Computed values

GGA-PBEsol gives hexagonal Sr$_{2}$FeCuP$_{2}$ (P-6m2, #187) (remark: not the ground state) an average DOS within approximately ±0.2 eV of the Fermi level of 0.778 states/eV per atom, a spin polarisation near the Fermi level of -67.35 %, a Voigt–Reuss–Hill shear modulus of 39.70 GPa, a VRH Young's modulus of 100.3 GPa, an elastic tensor component C$_{11}$ of 133.7 GPa and an elastic tensor component C$_{12}$ of 44.65 GPa.

HSE06+D3(BJ) predicts that orthorhombic carbon ditelluride (Ibam, #72) (P = 6 GPa) has a V/N of 20.2 Å³ per atom.

r²SCAN predicts that hexagonal VNiSi (P-62m, #189) (remark: not the ground state) has a V/N of 12.2 Å³ per atom.

rSCAN predicts that B20 chromium monogermanide (P2$_{1}$3, #198) (-1% equibiaxial strain in (001)) has a magnetic moment per atom of 0.95 μ_B/atom.

PBEsol+D3 gives orthorhombic Al$_{5}$Sb$_{3}$Te$_{3}$ (Pmm2, #25) an electron band mass of 0.20 m_e.

M05-2X gives Ga5P3As2 (C2) a computed smallest direct gap of 4.557 eV. Experiment gives GaP0.6As0.4 (alloy, F-43m) a smallest direct gap of 2.16 eV (polycrystal, 1e+17 carriers per cm³, 300 K, electroreflectance).

LDA gives C4N5S3 (P-1) (at 1.5 GPa) an average DOS within approximately ±0.4 eV of the Fermi level of 0.169 states/eV per atom.

r²SCAN gives tetragonal In$_{2}$SbAs (P-4m2, #115) (under uniaxial strain of +0.5% in the [110] direction) a strain-induced change in total energy of 0.064 meV atom⁻¹ and a uniaxial stress σ (positive in tension) of 0.181 GPa.

SCAN gives RuMo3 (P21/m) an average DOS within approximately ±0.2 eV of the Fermi level of 0.824 states/eV per atom.

GGA-PBEsol predicts that cubic Rb$_{2}$MnFeC$_{6}$N$_{6}$ (Fm-3m, #225) has an average DOS within approximately ±0.4 eV of the Fermi level of 0.265 states/eV per atom, a spin polarisation near the Fermi level of -91.11 %, a Voigt–Reuss–Hill shear modulus of 27.71 GPa, a VRH Young's modulus of 75.43 GPa, an elastic tensor component C$_{11}$ of 244.1 GPa and an elastic tensor component C$_{12}$ of 13.76 GPa.

r²SCAN+D3(BJ) predicts that δ-GaSe (P63mc) has an orientationally averaged effective hole mass (harmonic average) of 0.309 m_e. Measurements on GaSe (P63mc) find a hole mass of 2.16 m_e (film, 1 layer, in the basal plane, room-temperature ARPES).

HSE gives monoclinic Sr$_{2}$CaMgCu$_{4}$Sb$_{4}$ (C2/m, #12) (+0.5% equibiaxial strain in (001)) an average DOS within approximately ±0.4 eV of the Fermi level of 0.053 states/eV per atom.

HSE gives tetragonal MnFe$_{4}$Al$_{3}$ (P4/mmm, #123) (+2% [001] uniaxial strain, lateral dimensions fixed) a computed energy band gap of 0.00 eV.

mBEEF predicts that monoclinic SnSi$_{7}$C$_{2}$ (Cm, #8) (+1.6% equibiaxial strain in (001)) (remark: doubtful: the gap is so narrow that the bands may be crossed or inverted) has a computed smallest direct gap of 0.480 eV.

HSEsol gives pyrochlore-type scandium disilicate a computed energy band gap of 5.60 eV.

r²SCAN gives cubic CoCuAl$_{4}$O$_{8}$ (F-43m, #216) a heat of formation of -2.61 eV per atom.